Simulation summary

Experiment gives unstrained AlN (adamantine, P63mc) a band gap of 6.2 eV (300 K). aluminum nitride (AlN) ((10-10) plane strained biaxially by -0.5%) was studied in HSE06+D3(BJ), where its calculated minimum direct band gap equals 5.583 eV.
In the lab, unstrained KTaO3 (Pm-3m) shows a smallest direct gap of 4.15 eV (295 K, spectroscopic ellipsometry). KTaO3 in Pm-3m (-0.75% biaxial strain in the (001) plane) was studied in GW (G0W0@PBE), where its calculated minimum direct band gap equals 3.987 eV.
Within GGA-PBEsol, AlSb in F-43m (+1.5% biaxial strain in the (001) plane, other dimensions held) is found to have a nearest-neighbor distance averaged over all atoms of 2.692 Å, a minimum first-shell distance around Al of 2.692 Å and a maximum first-shell bond length around aluminum of 2.692 Å.
NbP2 in C2/m was studied in DFT-LDA (remark: doubtful: it includes the strain energy of another functional's geometry), where its formation energy from the elements equals -0.8 eV/atom.